Computed values

We ran DFT-PBE on Co3La2 (space group #64) ([100] axis strained uniaxially by +3%) and found that its maximum first-shell bond length around cobalt is 2.456 Å and its average transverse strain is -1.364 %.
When Hf3ZrO8 (space group #25) is calculated with rSCAN, the computed lowest direct bandgap is 5.127 eV.
We ran SCAN on Cu2PtAl (space group #10) and found that its heat of formation is -0.55 eV/atom.
When zinc-blende AlP (space group #216) (under uniaxial strain of +3% in the [001] direction, other dimensions fixed) is calculated with DFT-PBE, the lowest optical phonon frequency at Γ (imaginary shown as negative) is 410.1 cm-1, the relative permittivity εr (electronic contribution, averaged over directions) is 8.222, the directionally averaged long-wavelength refractive index is 2.867 and the Δn (ne − no) is 0.028. Experiment gives unstrained AlP (F-43m) an electronic permittivity of 7.54. Experiment gives unstrained AlP (zincblende, F-43m) a refractive index of 3 (300 K).
We ran DFT-r2SCAN on Zr2HfO6 (space group #5) (remark: doubtful) and found that its hole effective mass mh* harmonically averaged over directions is 2.192 m0.
When Sb2S3 (space group #166) is calculated with PET-OMat-S+D3(BJ) (machine-learned potential), the elastic tensor component C44 is 20.93 GPa and the νH is 0.280.
We ran HSE06@PBE on Mg3ZnTe4 (space group Cmmm) (+3% uniaxial strain along [001], other dimensions held) and found that its computed lowest direct bandgap is 0.804 eV.
We ran rigid-ion Morse (force field) on SnGe2SiO8 (space group #35) and found that its bulk modulus B is 270 GPa.
We ran PBE+D3(BJ) on PtS2 (space group #186) (fixed SnS2 cell) and found that its average nearest-neighbor distance is 2.422 Å and its average nearest-neighbor distance at the 6-coordinate Pt site is 2.422 Å.
When Ti2SrBaO6 (space group #38) is calculated with DFT-PBE, the computed band-gap energy is 2.13 eV. Experimentally, Ti2SrBaO6 (alloy, Pm-3m) has a band gap of 3.46 eV (film, optical absorption edge).
When BiSbAs2O10 (space group #2) (+2% (100) biaxial strain, out-of-plane dimension fixed) is calculated with DFT-PBE, the hole effective mass mh* harmonically averaged over directions is 2.738 m0, the elastic strain energy is 4.630 meV per atom and the average in-plane stress (tensile positive) is 2.770 GPa.
When NbWO4 (space group #65) is calculated with DFT-PBE, the heat of formation is -2.19 eV/atom.